r²SCAN gives Ca3C3Se (P1) an electron mass (at 6° from [01−1]) of 0.41 m_e, an electron mass (at 12° from [1−1−1]) of 0.76 m_e and an electron mass (at 30° from the normal to the bc plane) of 2.0 m_e.
When FeGaO3 (Pna21) is measured, the density is 5.53 g/cm³ (orthorhombic, single crystal, X-ray density, Ga(2-x)Fe(x)O3 with x near 1, X-ray diffraction) and the bulk modulus is 226 GPa (Pc2_1n). r²SCAN+U gives orthorhombic gallium iron oxide a shear modulus of 76.6 GPa, a Young's modulus of 203 GPa, a Poisson ratio of 0.32, a density of 5.51 g/cm³, a hydrostatic bulk modulus of 192 GPa and a universal anisotropy index of 0.10.
In the lab, Zr2Ni (tetragonal CuAl2-type, I4/mcm) shows a longitudinal speed of sound of 4.3 km/s (300 K, ultrasonic sound velocity) and a transverse speed of sound of 1.801 km/s (300 K, ultrasonic sound velocity). In the lab, Zr2Ni (I4/mcm) shows a mean speed of sound of 2.037 km/s (polycrystal, 295 K, Debye average of measured longitudinal and transverse speeds) and a Debye temperature of 198 K (single crystal, from elastic constants, pulse-echo-overlap elastic constants at 4.2 K). r²SCAN predicts that Zr2Ni (C2/m) (remark: metallic, and in good metals electrons carry most of the heat) has a bulk over shear modulus of 2.91, a longitudinal sound speed of 4.87 km/s, a transverse sound speed of 2.37 km/s, a mean sound speed of 2.66 km/s, a Debye temperature of 298 K and a minimum lattice thermal conductivity of 0.76 W/(m K).
r²SCAN shifted to the HSE06 gap predicts that CsMgAcF6 (Imma) has a refractive index at 589 nm (along a) of 1.50, a refractive index at 589 nm (along b) of 1.49 and a refractive index at 589 nm (along c) of 1.48.
r²SCAN predicts that Nb2N3 (Pnma) has an interband ε2 (3 eV) of 12 and an interband ε2 (5 eV) of 13.
r²SCAN gives CaAu4Zn2Ga (R-3m) a width of hyperbolic range of 0.00 eV and a mean interband ε2 from 800 to 2500 nm of 43.
r²SCAN predicts that Na2GaAlO4 (I-4) has a volume of 12.5 Å³/atom.
HSE06 gives K6SbF12 (R-3) a computed band gap of 0.00 eV.
r²SCAN predicts that barium sulphate (I41/amd) has an electron effective mass of 0.86 m_e.
GW (G₀W₀@r²SCAN) gives Ag2MgSnS4 (I-4) a computed band gap of 2.07 eV.
r²SCAN predicts that Mg8CuGa2 (C2/m) has a shear modulus of 22.6 GPa, a Young's modulus of 58.7 GPa, a Poisson ratio of 0.30, a density of 3.04 g/cm³, a hydrostatic bulk modulus of 48.7 GPa and a universal anisotropy index of 1.1.
Measurements on ScNbO4 (P2/c) find an optical gap of 4.8 eV (from a fit with excitons, not a Tauc plot, at room temperature, by diffuse reflectance, on a powder). Measurements on ScNbO4 (monoclinic wolframite-type, P2/c) find a band gap of 4.8 eV (powder, UV-vis diffuse reflectance). HSE06 gives ScNbO4 (Pnc2) a computed least direct gap of 4.92 eV and a computed band gap with spin-orbit coupling of 4.91 eV.
r²SCAN + SOC predicts that In12Ga4Ir2O15 (Pnn2) has a r2SCAN gap with the coupling of 1.83 eV.
r²SCAN gives Mg2Ag12Ga7 (P-3) a field gradient Vzz (Mg) of -0.33 ×10²¹ V/m², a field gradient's asymmetry (Mg) of 0.00, a quadrupole coupling size (Mg) of 1.57 MHz and a highest NQR line (Mg) of 0.470 MHz.
r²SCAN+rVV10 predicts that LiGeVTe3 (P21/m) has an electrons per atom (filled shells, Ge 4s) of 1.7, a band centre from the valence band top (filled shells, Ge 4s) of -7.56 eV, an electrons per atom (filled shells, Ge 4p) of 2.3, an electrons per atom (filled shells, V 3d) of 3.8, a band centre from the valence band top (filled shells, V 3d) of -1.59 eV and an electrons per atom (filled shells, Te 5s) of 1.8.
r²SCAN predicts that Ni3Al2B2 (Cmmm) has an interband ε2 (3 eV) of 12 and an interband ε2 (5 eV) of 10.
r²SCAN predicts that Fe5Ni6Ir (Immm) has a magnetisation of 1.65 T and a spin polarisation at Fermi level of -42 %.
HSE06 gives Na2ZnS2 (P21/c) a computed band gap of 3.47 eV.
HSE06 predicts that MoP2O8 (P21212) has a computed least direct gap of 5.27 eV and a computed band gap with spin-orbit coupling of 5.18 eV.
r²SCAN gives Y3Cu2Al (P4/mmm) a colour CIELAB (L*) of 76, a colour CIELAB (a*) of 2, a colour CIELAB (b*) of 6 and a colour CIELAB (C*) of 7.
r²SCAN predicts that Pd6AuAs (C2/m) has a colour CIELAB (L*) of 81, a colour CIELAB (a*) of 1, a colour CIELAB (b*) of 6 and a colour CIELAB (C*) of 6.
r²SCAN predicts that ScRu3Ga2 (Cmmm) has a resistivity times mean free path along worst axis of 15.0 ×10⁻¹⁶ Ω m² and a spin polarisation of current of 13 %.
r²SCAN predicts that YPdAg2 (I4/mmm) has an absorption of a small sphere in water (400 to 700 nm) of 16 μm²/μm³ and an absorption of a small sphere in water (700 to 1350 nm) of 6.3 μm²/μm³.
r²SCAN predicts that Na2CaP4O12 (P4/nbm) has a shear modulus of 43.6 GPa, a Young's modulus of 108 GPa, a Poisson ratio of 0.24, a density of 2.90 g/cm³, a hydrostatic bulk modulus of 68.5 GPa and a universal anisotropy index of 0.24.
r²SCAN gives hexagonal Nb5Ge3 a states at the Fermi level per eV per atom of its element (Nb 4d) of 0.76, a states at the Fermi level per eV per atom of its element (Ge 4s) of 0.015 and a states at the Fermi level per eV per atom of its element (Ge 4p) of 0.084.
r²SCAN shifted to the HSE06 gap gives AgCuPtF6 (P42nm) a computed onset above band gap of 0.05 eV, an onset of direct absorption at 10 per μm of 1.48 eV, a direct absorption at 589 nm of 55 per μm and an efficiency of an ideal solar cell 0.5 μm thick by direct absorption of 32.2 %.
r²SCAN+rVV10 gives La2Y2O (P4/mmm) a states at the Fermi level per eV per atom of its element (La 5d) of 0.75, a states at the Fermi level per eV per atom of its element (La 4f) of 0.097, a states at the Fermi level per eV per atom of its element (Y 4d) of 0.77 and a states at the Fermi level per eV per atom of its element (O 2p) of 0.026.
r²SCAN+U predicts that AlTi2VO6 (P1) has an electron effective mass of 8.50 m_e.
r²SCAN gives NbZn (P4/mmm) a resistivity times mean free path along worst axis of 23.9 ×10⁻¹⁶ Ω m².
r²SCAN gives CsGdP4O12 (P21/c) a magnetisation of 0.33 T.
r²SCAN gives Y4Ir7Ge6 (Im-3m) a reflectance (450 nm) of 50 %, a reflectance (550 nm) of 52 %, a reflectance (633 nm) of 48 % and a reflectance (650 nm) of 48 %.
r²SCAN+rVV10 predicts that Hg2BrCl (I4mm) has a computed band gap of 2.39 eV.